NaLuS2 (R-3m): calculated and measured properties

### Volume
| source | value | notes |
|---|---|---|
| PBE | 22.04 Å³/atom | calculated |
| SCAN | 21.27 Å³/atom | calculated |
| optB86b-vdW | 21.39 Å³/atom | calculated |
| SevenNet-0 (machine-learned potential) | 21.98 Å³/atom | calculated |
| PBE0 | 21.81 Å³/atom | calculated |
| vdW-DF2 | 22.92 Å³/atom | calculated |
| B3LYP | 22.59 Å³/atom | calculated |
| r2SCAN | 21.6 Å³/atom | calculated |
| LDA | 20.27 Å³/atom | calculated |
| PBEsol | 21.16 Å³/atom | calculated |
| HSE06 | 21.85 Å³/atom | calculated |
| r2SCAN+D3 | 21.12 Å³/atom | calculated |
| optB88-vdW | 21.59 Å³/atom | calculated |
| vdW-DF-cx | 21.38 Å³/atom | calculated |
| lab | 21.69 Å³/atom | 300 K, diffraction |
| lab | 21.49 Å³/atom | 293 K, diffraction |

### Lattice constant c
| source | value | notes |
|---|---|---|
| PBE0 | 19.89 Å | calculated |
| r2SCAN | 19.79 Å | calculated |
| HSE06 | 19.92 Å | calculated |
| PBE | 20.03 Å | calculated |
| LDA | 19.38 Å | calculated |
| rev-vdW-DF2 | 19.78 Å | calculated |
| PBEsol | 19.76 Å | calculated |
| BLYP | 20.29 Å | calculated |
| r2SCANh | 19.82 Å | calculated |
| LAK | 19.76 Å | calculated |
| revPBE+D3 | 19.47 Å | calculated |
| RPBE | 20.39 Å | calculated |
| vdW-DF3-opt2 | 19.7 Å | calculated |
| optB86b-vdW | 19.77 Å | calculated |
| lab | 19.706 Å | diffraction |

### Lattice constant a
| source | value | notes |
|---|---|---|
| AM05 | 3.865 Å | calculated |
| OFR2 | 3.852 Å | calculated |
| LDA | 3.807 Å | calculated |
| HSEsol | 3.862 Å | calculated |
| LAK | 3.91 Å | calculated |
| rVV10 | 3.911 Å | calculated |
| r2SCAN | 3.886 Å | calculated |
| BLYP | 3.964 Å | calculated |
| PBE | 3.905 Å | calculated |
| PBE0 | 3.898 Å | calculated |
| revPBE+D3 | 3.841 Å | calculated |
| HSE06 | 3.9 Å | calculated |
| PBEsol | 3.852 Å | calculated |
| optB86b-vdW | 3.873 Å | calculated |
| lab | 3.891 Å | X-ray diffraction |
| lab | 3.885 Å | α-NaFeO2 type, X-ray diffraction |
| lab | 3.891 Å | 300 K, diffraction |
| lab | 3.887 Å | diffraction |